{"formula": "Cu₂ZnSi₀.₉₁₇Ge₀.₀₈₃Te₄", "sg": "I4̄2m", "case": "substitutionally disordered alloy", "xc": "r2SCAN+rVV10", "V/N [A^3/atom]": 26.2}
{"formula": "Mg₂Ge₀.₃₇₁Si₀.₆₂₉", "sg": "Fm3̄m", "case": "substitutionally disordered alloy", "xc": "r2SCAN meta-GGA", "V/N [A^3/atom]": 21.3}
{"formula": "Ge(SeO3)2", "sg": "P21/c", "xc": "r2SCAN meta-GGA", "V/N [A^3/atom]": 14.2}
{"formula": "GdTi0.125Al0.875O3", "sg": "Pnma", "case": "random alloy", "xc": "r2SCAN+U", "V/N [A^3/atom]": 10.6}
{"formula": "thallium gallium protactinium chloride (TlGa₂PaCl₈)", "sg": "P2/m", "xc": "r2SCAN+rVV10", "V/N [A^3/atom]": 30.9}
{"formula": "Y₀.₆₆₇In₅.₃₃₃WO₁₂", "sg": "R3̄", "case": "substitutionally disordered alloy", "xc": "r2SCAN meta-GGA", "V/N [A^3/atom]": 12.5}
{"formula": "La4310", "sg": "Cmce", "xc": "r2SCAN meta-GGA", "V/N [A^3/atom]": 12.2, "observed": "volume 12.16 Å³/atom (diffraction)"}
{"formula": "BaMnC", "sg": "P4/nmm", "xc": "r2SCAN+rVV10", "V/N [A^3/atom]": 20.4}